| Compound | Space group | System | Theory | Remark | Result | experiment |
|---|---|---|---|---|---|---|
| tetragonal Ca2ZrTiO6 | P4mm | - | GGA-PBEsol | - | ρ_calc 4.018 g cm⁻³; mean distance to the closest neighbouring atom 1.996 Å; cell parameter a 5.504 Å; c-axis length 4.300 Å; mean distance between the calcium site and the 12 closest atoms 2.829 Å | - |
| trigonal WSiC2 | P3m1 | -1.5% strain applied along the [11-20] axis | RPBE | - | computed band-gap energy 0.0 eV | - |
| beta-trisilicon tetranitride | - | - | CHGNet 0.3.0 (machine-learned potential) | without LO-TO splitting | top zone-centre optical mode 939 cm-1 | highest zone-centre phonon 1047 cm⁻¹ (Raman) |
| WMo3N4 | P-3m1 | -2% biaxial strain in the (0001) plane | PET-OMAD-S (machine-learned potential) | - | strain energy E_s 15.39 meV per atom; direction-averaged in-plane stress σ_ip (positive for tension) -12.95 GPa | - |